[r2SCAN] B2 Ir2 Zn1 [I4/mmm]: volume = 11.1 Å^3/atom [experiment: volume 11.08 Å³/atom (diffraction)]